Crystal & Symmetry & Case & Method & Remark & Volume [A^3/atom] & experimental value \\
\hline
PtNi2Cu4 & R3m & +1% axial strain in the [0001] direction & PET-OMat-S (machine-learned potential) & - & 12.3 & - \\
InGaCuO4 & R3m & - & PBE & - & 12.0 & - \\
Zn2SSe & P-4m2 & - & PBE+D3 & doubtful & 20.8 & - \\
TaNbO5 & I4mm & - & PBEsol & - & 18.8 & - \\
PbZrO3 & P4mm & -0.75% (100) biaxial strain & CHGNet 0.3.0 (machine-learned potential) & - & 15.2 & unstrained PbZrO3 (Pbam): volume = 14.27 Å³/atom (100 K, diffraction) \\
InAlN2 & P-6m2 & - & PBEsol & - & 12.6 & - \\
MoAl4 & Immm & - & PBEsol & doubtful & 17.6 & - \\
Nb2S2TeSe & R3m & - & PBE+D3(BJ) & - & 20.8 & - \\
TaTi3Si4 & Pmmm & - & PBEsol & - & 14.5 & - \\
MnNb2O7 & Cm & - & PBE+U & - & 13.6 & - \\
Ni & Fm-3m & - & PBE & - & 10.9 & volume = 10.94 Å³/atom (diffraction) \\
Li2Cr3NbO8 & R-3m & - & PBE & not the ground state & 10.7 & - \\
RuNi3Si4 & Pm & +1% (001) biaxial strain & GFN1-xTB (tight binding) & - & 14.3 & - \\
Mg2CuO2Cl2 & I4/mmm & - & LDA & doubtful: it relaxed to a cell whose proportions differ from the given one's by over 8% & 13.6 & - \\
InGa2Al3P6 & Pm & +1% (010) biaxial strain & PBEsol & - & 21.4 & - \\
Sc2AlSb3 & P-6m2 & - & optB88-vdW & - & 25.8 & - \\